Computed values

When Ta3PbC [Cmcm, #63] is calculated with PBEsol, the minimum optical phonon frequency ω_min at the Γ point (imaginary modes negative) is 71.72 cm-1.

We ran HSE06+D3 on C4H8N2O3 [P21, #4] (at 1 GPa) and found that its electron band mass is 2.73 m0.

When Pd3Ag2Cu2 [C2/m, #12] is calculated with PBEsol, the mean atomic volume is 14.3 Å³ per atom.

When Cu2GaAlSe4 [Aem2] (+2.4% biaxial strain in the (001) plane) is calculated with PBEsol, the strain energy per atom is 5.670 meV per atom and the mean in-plane normal stress in the tension-positive convention is 1.737 GPa.

We ran rVV10 on C6H8As2O4 [P21/c, #14] and found that its mean atomic volume is 11.0 Å³ per atom.

We ran sX-LDA on CrAs2Se6 [R3, #146] (with the lattice vectors of CrP2Se6) and found that its calculated band-gap energy is 0.00 eV.

When CaMoO4 [P4/nbm] is calculated with PET-OMat-S (machine-learned potential), the mean atomic volume is 13.4 Å³ per atom. Measurements on CaMoO4 (I41/a) find a volume of 12.98 Å³/atom (diffraction).

When PtRu5Al6 [Cmmm, #65] is calculated with LDA, the average DOS within approximately ±0.4 eV of the Fermi level is 0.584 states/eV per atom.

We ran HSE06 on Sc2GeS4 [C2/m] and found that its calculated Eg^dir is 1.823 eV.

We ran r2SCAN on YTiTaO6 [P42nm] and found that its ρ is 6.254 g/cm³, its mean nearest-neighbour distance is 2.000 Å, its a-axis length is 4.808 Å, its c is 9.505 Å and its average nearest-neighbor distance at the 6-coordinate Y site is 2.242 Å.

When Si2H4O2SSe [Pc, #7] is calculated with r2SCAN+rVV10, the ρ is 2.404 g/cm³, the mean nearest-neighbour distance is 1.592 Å, the a-axis length is 5.597 Å, the b lattice parameter is 6.159 Å, the c is 8.531 Å and the conventional unit cell angle β is 107.4 °.

When V3Al [Pm-3n, #223] (+1.5% (001) biaxial strain) is calculated with BEEF-vdW (remark: doubtful), the strain energy per atom is -0.719 meV per atom.